Q: What does PET-MAD-S 1.6 (machine-learned potential) give for trigonal Se [P3221]?
A: The Hill-averaged shear modulus GH is 4.49 GPa, the E_VRH is 11.22 GPa, the single-crystal elastic constant C11 is 6.04 GPa, the single-crystal elastic constant C12 is 1.99 GPa, the single-crystal elastic constant C13 is 6.06 GPa and the single-crystal elastic constant C33 is 59.15 GPa.
When it is measured, the shear modulus is 6.46 GPa (gray), the Young's modulus is 24 GPa, the C11 is 19.8 GPa (single crystal), the C12 is 7.1 GPa (hexagonal, single crystal, 300 K), the C13 is 26.2 GPa (hexagonal, single crystal, 300 K) and the C33 is 74.1 GPa (hexagonal, single crystal, 300 K).

Task: estimate the DFT-PBEsol result for PdPtSi [Amm2] (biaxially strained by -0.8% in the (001) plane).
Answer: near-Fermi-level density of states (DOS, window half-width ≈ 0.2 eV) 0.207 states/eV per atom, energy relative to the unstrained structure 1.019 meV per atom and mean in-plane normal stress in the tension-positive convention -1.433 GPa

Q: What does DFT-PBEsol give for CuGeN4Sc2 [P-6m2] (keeping the Sc2CuSiN4 lattice)?
A: The near-Fermi-level density of states (DOS, window half-width ≈ 0.2 eV) is 0.408 states/eV per atom.

Q: What does HSE06@PBE give for Al2GaIn3N6 [P3m1] (biaxially strained by -2.4% in the (11-20) plane)?
A: The calculated energy gap is 1.74 eV.